Computed values

| crystal | symmetry | experimental value | theory | result |
|---|---|---|---|---|
| tetragonal TlInSe2 | I4/mcm | C33 = 83.54 GPa (single crystal, ultrasonic pulse-echo overlap), C44 = 11.88 GPa (single crystal, ultrasonic pulse-echo overlap), C66 = 11.24 GPa (single crystal, ultrasonic pulse-echo overlap) | r2SCAN+D3 | elastic stiffness constant C33 84.3 GPa; elastic stiffness constant C44 13.7 GPa; elastic stiffness constant C66 12.7 GPa |
| Bi₂Ca | Cmcm | - | LAK | E_f -0.44 eV/atom |